{"compound": "MgTe", "space_group": "Fm-3m, #225", "system": "under uniaxial strain of +1% in the [111] direction", "lab value": "unstrained MgTe (F-43m): band gap = 3.6 eV", "method": "LDA (VWN)", "theoretical smallest direct gap [eV]": 2.160}
{"compound": "MgAgAs-type LuNiSb", "lab value": "longitudinal speed of sound = 4.5 km/s (polycrystal, 295 K, ultrasonic pulse measurement), transverse speed of sound = 2.585 km/s (polycrystal, 295 K, ultrasonic pulse measurement)", "method": "PBE+U", "remark": "doubtful", "longitudinal speed of sound in a polycrystal [km/s]": 4.221, "transverse speed of sound in a polycrystal [km/s]": 2.453, "elastic Debye temperature [K]": 297.7}
{"compound": "Al2Sr", "space_group": "Fd-3m, #227", "system": "in the CaAl2 lattice", "method": "PBEsol", "mean distance to the nearest neighbour [Å]": 2.972, "mean distance from the Sr site to its 16 nearest neighbours [Å]": 3.332}
{"compound": "MgGe2ZrO5", "space_group": "P3m1", "system": "-0.75% biaxial strain in the (0001) plane", "method": "r²SCAN+rVV10", "volume [Å³/atom]": 15.0}
{"compound": "LaLuO3", "space_group": "P3m1", "lab value": "LaLuO3 (perovskite, Pnma): static permittivity = 22 (single crystal)", "method": "PBE", "static dielectric constant": 23.6}
{"compound": "Al2As3GaInSb", "space_group": "P2_1, #4", "system": "external pressure of 1.5 GPa", "method": "PBEsol", "volume [Å³/atom]": 24.9}
{"compound": "Ni2AuSn", "space_group": "P42/mmc", "method": "r2SCAN", "formation energy [eV/atom]": 0.00}
{"compound": "Ni2TlS2", "space_group": "I4/mmm", "method": "SevenNet-0 (machine-learned potential)", "formation energy [eV/atom]": -0.34}